{"compound": "MgSb₂O₆ (magnesium antimonate)", "space_group": "P-42₁m", "method": "PBE+D3(BJ)", "remark": "doubtful: the gap is so narrow that the bands may be crossed or inverted", "calculated minimum vertical band gap [eV]": 0.119, "experimental value": "MgSb2O6 (P42/mnm): optical gap 4.3 eV (powder, optical)"}